First-principles data

compound & symmetry & case & theory & remark & result & observed \\
\hline
BiSb₅Se₂Te₇ & No. 8 & two-dimensional structure, 1 layer & rev-vdW-DF2 & - & average electron effective mass 0.11 m_0 & - \\
InAlN₂ & No. 156 & - & PBEsol & - & cell parameter a 3.302 angstrom; c-axis lattice parameter 16.41 angstrom & - \\
CuI & P3m1 & sheet, 4 layers & PBE+D3 & - & energy of cleavage 0.31 J/m^2 & - \\
LaYB₄C₄ & No. 83 & point defect La_Y⁰, 40-atom cell, from the pure elements & PBEsol & - & defect formation enthalpy ΔHf 0.12 eV & - \\
titania-II & No. 60 & (001) slab, 12.2 Å film & r²SCAN+rVV10 & - & ionisation energy 7.22 eV & TiO2 (P42/mnm): ionisation energy = 7.36 eV (single crystal, (001) face, photoelectron spectroscopy) \\
sodalite-type magnesia & - & (001) slab, 9.4 Å film & PBE & - & ionisation energy 4.38 eV & MgO (Fm-3m): ionisation energy = 9.1 eV (UPS) \\
Sc₂OSSe & No. 186 & - & PBEsol & - & cell parameter a 3.545 angstrom; c-axis lattice parameter 15.95 angstrom; calculated density 4.150 g/cm³; mean nearest-neighbor separation 2.374 angstrom; min. internuclear distance 2.066 angstrom & - \\
ScGa3O6 & R3 & - & PBEsol & - & average electron effective mass 0.31 m_0 & - \\
Li₂AuAlAs₂ & No. 160 & point defect Va_Li⁰ (4-fold site), 24-atom cell & PBEsol & - & largest displacement of a host atom 0.317 angstrom & - \\
alpha-Na₂MgPb & - & (101̄0) slab, 8.9 Å film & LDA & - & specific surface energy 0.74 J/m^2 & - \\
Sb4Te3Se3 & Cm & (010) surface, 4.1 Å film & PBE & doubtful: it includes the strain energy of another functional's geometry & specific surface energy 0.15 J/m^2 & - \\
Ta₂NbN₃ & No. 38 & point defect Cl_N (next to 2 Nb and 4 Ta), 1 in 15 & r2SCAN & - & electronic density of states near the Fermi level (within about 0.4 eV) 0.189 states/eV per atom & - \\